Simulation summary

PBE+rVV10L predicts that HfO$_6$Pb$_2$Ti in P4/mmm has a computed smallest direct gap of 1.630 eV.
WC predicts that O$_{10}$Ta$_3$V in Amm2 has a computed smallest direct gap of 1.998 eV.
r2SCAN+D3(BJ) predicts that MoSeS in P-3m1 (-1.6% biaxial strain in the (0001) plane) has a computed smallest direct gap of 1.044 eV.
rev-vdW-DF2 predicts that orthorhombic germanium monosulfide (-2% uniaxial strain along [001]) has a computed smallest direct gap of 1.138 eV. As measured, unstrained GeS (Pnma) has a smallest direct gap of 1.7 eV (single crystal, 20 K, photoreflectance).
HSEsol predicts that tetragonal BTO (+1.2% uniaxial strain along [110]) has a computed smallest direct gap of 3.495 eV. In the lab, unstrained BaTiO3 (tetragonal, P4mm) shows a smallest direct gap of 3.13 eV (single crystal, 298 K, from k^2 extrapolation, optical absorption edge).
PBE0@PBE gives Cs2NaLaF6 in Fm-3m a computed smallest direct gap of 9.566 eV.
PBE predicts that ordered PbS$_{0.5}$Se$_{0.5}$ in R$\bar{3}$m (at 0.5 GPa) has a computed smallest direct gap of 0.196 eV. When PbS0.5Se0.5 (alloy, Fm-3m) at ambient pressure is measured, the band gap is 0.33 eV (300 K).
HSE06@PBE predicts that B1 cesium iodide (+3% biaxial strain in the (001) plane, other dimensions held) has a computed smallest direct gap of 4.777 eV. Measurements on unstrained CsI (Pm-3m) find a band gap of 6.1 eV (300 K, Tl-activated scintillator).
PBE predicts that a 2D sheet of molybdenum(VI) oxide (MoO$_3$) (+1% uniaxial strain in its plane, at right angles to a shortest lattice vector) has a computed smallest direct gap of 2.949 eV.
HSE06@PBE gives matlockite-type CaClF (at 2.5 GPa) a computed smallest direct gap of 7.248 eV.
GLLB-SC predicts that AlGa$_2$Sb$_3$ in Imm2 (at 4.5 GPa) has a computed smallest direct gap of 1.317 eV.
GW (G0W0 from PBE) predicts that InTe in P-6m2 has a computed smallest direct gap of 0.704 eV. Experimentally, InTe (I4/mcm) has a band gap of 0.22 eV (polycrystal, optical absorption).
HSE06@PBE gives YIn2N3 in Immm (-0.8% biaxial strain in the (001) plane) a computed smallest direct gap of 1.473 eV.
PBE0@PBE gives BaCaMgO$_8$Si$_2$Sr in P3m1 (-3% uniaxial strain along [0001]) a computed smallest direct gap of 7.343 eV.
r2SCAN gives AlInO$_3$ in R3m (+1.6% uniaxial strain along [0001], other dimensions held) a computed smallest direct gap of 2.779 eV.
HSE06@PBE predicts that K$_2$NbO$_6$Ta in Pm (-2.25% biaxial strain in the (001) plane) has a computed smallest direct gap of 4.469 eV.
HSE06@PBE gives ordered Ga$_{0.75}$Al$_{0.25}$N in Pm (at 4 GPa) a computed smallest direct gap of 3.889 eV. As measured, Ga0.75Al0.25N (alloy, P63mc) has a band gap of 3.95 eV (film, 106 nm, 300 K, spectroscopic ellipsometry).
GW (G0W0 from PBE) predicts that argutite (germania) (+4.5% shear strain between [100] and [001]) has a computed smallest direct gap of 3.040 eV. Measurements on unstrained GeO2 (rutile, P42/mnm) find a band gap of 4.68 eV.
r2SCAN gives cotunnite-type calcium fluoride (-2% uniaxial strain along [010]) a computed smallest direct gap of 8.675 eV. Measurements on unstrained CaF2 (Fm-3m) find a smallest direct gap of 12.1 eV (far-UV reflectance).
LDA gives GaInO$_6$Zn$_3$ in R3m a computed smallest direct gap of 1.238 eV.
PBEsol predicts that LiPSe$_4$Zn in I$\bar{4}$ has a computed smallest direct gap of 1.995 eV.
vdW-DF gives HfZrO4 in Pc (-1.5% biaxial strain in the (100) plane) a computed smallest direct gap of 3.821 eV.
AM05 gives ZnGa6SiN8 in P-42m (+2.4% shear strain between [110] and [001]) a computed smallest direct gap of 1.797 eV.
PBE0@PBE gives Cd$_2$MgTe$_4$Zn in Cm (+2% biaxial strain in the (001) plane, other dimensions held) a computed smallest direct gap of 2.208 eV.
HSE06@PBE gives CsCl-type potassium bromide a computed smallest direct gap of 5.415 eV. Experiment gives KBr (Fm-3m) a band gap of 7.4 eV.
r2SCAN+D3(BJ) predicts that Al$_2$CS in R3m has a computed smallest direct gap of 2.206 eV.
PBE gives ordered Mg$_{0.5}$Zn$_{0.5}$O in P3m1 (+1.2% biaxial strain in the (0001) plane) a computed smallest direct gap of 1.705 eV. As measured, Mg0.5Zn0.5O (alloy, P63mc) has a band gap of 4.5 eV (film).
HSE06 gives silicon-XII (remark: doubtful: the gap is so narrow that the bands may be crossed or inverted) a computed smallest direct gap of 1.157 eV. Experimentally, Si (diamond, Fd-3m) has a smallest direct gap of 3.4 eV (approximate).
optB88-vdW predicts that Ba$_2$F$_6$Sr in P$\bar{3}$m1 (+2.25% shear strain between [0001] and [11-20]) has a computed smallest direct gap of 6.710 eV.
GW (G0W0 from PBE) gives ruthenium diselenide (RuSe$_2$) in Pnnm (-2.4% uniaxial strain along [010]) a computed smallest direct gap of 1.195 eV.
HSE06@PBE gives ordered Cs$_{0.5}$Rb$_{0.5}$F in P4/mmm a computed smallest direct gap of 7.345 eV.
LDA gives MgVAsO6 in Cm a computed smallest direct gap of 2.069 eV.